{"formula": "B2NP", "sg": "P-6m2, hexagonal", "xc": "DFT-LDA", "elastic constant C44 [GPa]": 10.03}
{"formula": "RuGe", "sg": "Pm-3m, cubic", "case": "uniaxial [001] strain of +1.2%", "xc": "PET-OMat-S (machine-learned potential)", "lowest optical phonon at the zone centre (negative if imaginary) [cm⁻¹]": 152.7}
{"formula": "Fe2Co3Ni3", "sg": "P-4m2", "xc": "PET-OMat-S (machine-learned potential)", "elastic constant C44 [GPa]": 138.1}
{"formula": "Cu", "sg": "Fm-3m", "xc": "GGA-PBEsol", "volume [Å³/atom]": 11.4, "experiment": "volume 11.79 Å³/atom (293 K, diffraction)"}
{"formula": "H12CuSiN2O6", "sg": "P-1, triclinic", "xc": "SevenNet-0+D3(BJ) (machine-learned potential)", "remark": "without LO-TO splitting", "top optical phonon [cm-1]": 3438}
{"formula": "PdPtSi2", "sg": "Pmc2_1, orthorhombic", "case": "uniaxial [001] strain of +2%", "xc": "PET-MAD-S 1.6 (machine-learned potential)", "volume [Å³/atom]": 15.0}
{"formula": "Ti5B2Si", "sg": "I4/mcm, tetragonal", "xc": "PET-OMAD-S (machine-learned potential)", "volume [Å³/atom]": 13.1}
{"formula": "BiMn2SrO6", "sg": "I4mm, tetragonal", "case": "uniaxial [100] strain of -3.6%", "xc": "HSE06 hybrid DFT", "calculated band gap [eV]": 0.00}